(100) D0a Cu3Al surface, 6.4 Å film
functional: r²SCAN
computed band-gap energy: 0.00 eV

RbO3Br (R3m)
functional: GW (G0W0 from PBEsol)
computed band-gap energy: 6.54 eV

Ag3NbO4 (C2/c)
functional: r²SCAN
computed band-gap energy: 1.19 eV

BiSbTe3 (R3m), 2D sheet, 3 layers
functional: r2SCAN+D3(BJ)
computed band-gap energy: 0.48 eV

TiH2, film, in (101) orientation,, about 8 Å thick, with O for the outermost H
functional: GGA-PBEsol
computed band-gap energy: 0.00 eV

Ge3Si (P63mc)
functional: HSE06@PBE
remark: doubtful: the step to a band edge, which was taken from another method's bands, may not hold here
computed band-gap energy: 0.75 eV

Y2ScAlO6, film, in (11-20) orientation,, about 8 Å thick, with Se for the outermost O
functional: HSEsol
computed band-gap energy: 3.72 eV

MnFeSb (P-62m)
functional: DFT-LDA
computed band-gap energy: 0.00 eV

orthorhombic As, 2D sheet, 5 layers
functional: r²SCAN
computed band-gap energy: 0.00 eV
experiment: bulk As (orthorhombic, Cmce): band gap = 0.3 eV (approximate, electrical gap, conductivity vs temperature)

As2Se3 (C2/m), sheet, 2 layers
functional: HSE06@PBE
computed band-gap energy: 1.18 eV
experiment: bulk As2Se3 (amorphous): optical gap = 1.8 eV (300 K, optical absorption)

Li3AlGa2S3Se3 (Cm)
functional: HSE06@PBE
computed band-gap energy: 1.55 eV

(110) Hf6C5 surface (C2/m), 9.3 Å film
functional: GGA-PBEsol
computed band-gap energy: 0.00 eV

beta-GaSe (P63/mmc), 2D sheet, 2 layers
functional: HSE06@PBE
computed band-gap energy: 2.25 eV
experiment: GaSe (P63/mmc): band gap = 2.3 eV (film, 3 layers, 77 K, scanning tunnelling spectroscopy)

In4As3P (P-43m)
functional: r2SCANh
computed band-gap energy: 0.53 eV

K, film, in (110) orientation,, about 11 Å thick
functional: PBEsol+D3
computed band-gap energy: 0.00 eV

(100) InGa4As5 surface (Imm2), 8.3 Å film
functional: DFT-LDA
computed band-gap energy: 0.95 eV
experiment: Ga0.8In0.2As (alloy, F-43m): band gap = 1.13 eV (film, 300 K, direct; epitaxial single crystal on (100) GaAs, n = 1e17-1e18 cm-3, electroreflectance)

(010) MoPt2-type VPt2 surface, 9.6 Å film
functional: r²SCAN
computed band-gap energy: 0.00 eV

LaYGeI2 (R3m)
functional: LDA (VWN)
computed band-gap energy: 0.20 eV

scheelite-type YVO4 (I41/a)
functional: HSE
computed band-gap energy: 4.26 eV
experiment: YVO4 (I41/amd): band gap = 3.8 eV

scheelite-type BaWO4
functional: TPSS
computed band-gap energy: 4.87 eV

HfZr4Ta2N7 (C2/m)
functional: GGA-PBEsol
computed band-gap energy: 0.00 eV

(11-20) AuPdSn2 surface (P-3m1), 8.5 Å film
functional: GGA-PBE
computed band-gap energy: 0.00 eV

(010) W3Mo2 surface (Fmmm), 8.9 Å film
functional: vdW-DF2
computed band-gap energy: 0.00 eV

ZrTiN2Cl2 (P2/m), 2D sheet, 1 layer
functional: HSEsol
computed band-gap energy: 2.12 eV

Bi4S3Te3 (C2/m), 2D sheet, 2 layers
functional: PBE+D3
remark: doubtful: the gap is so narrow that the bands may be crossed or inverted
computed band-gap energy: 0.13 eV
experiment: bulk Bi2Te1.5S1.5 (alloy, R-3m): band gap = 0.2 eV (ARPES at 10-80 K)

(111) W surface, 10.1 Å film
functional: r2SCAN+SOC
computed band-gap energy: 0.00 eV
experiment: bulk W (Im-3m): band gap = 0 eV (a metal, no gap)

B2PN (P-4m2)
functional: HSE
computed band-gap energy: 1.42 eV

GaAlSb2 (R3m)
functional: HSE06@PBE
computed band-gap energy: 0.89 eV

(100) TiSiGe surface (C2/m), 13.7 Å film
functional: DFT-LDA
computed band-gap energy: 0.00 eV

NaBiTi2O6 (R3)
functional: PW91
computed band-gap energy: 2.68 eV
experiment: Bi0.5Na0.5TiO3 (rhombohedral perovskite, R3c): band gap = 3.3 eV

rock-salt HfN (Fm-3m)
functional: RPBE
computed band-gap energy: 0.00 eV
experiment: band gap = 0 eV (a metal, no gap)

CdZnTeSe (R3m)
functional: HSE03
computed band-gap energy: 1.51 eV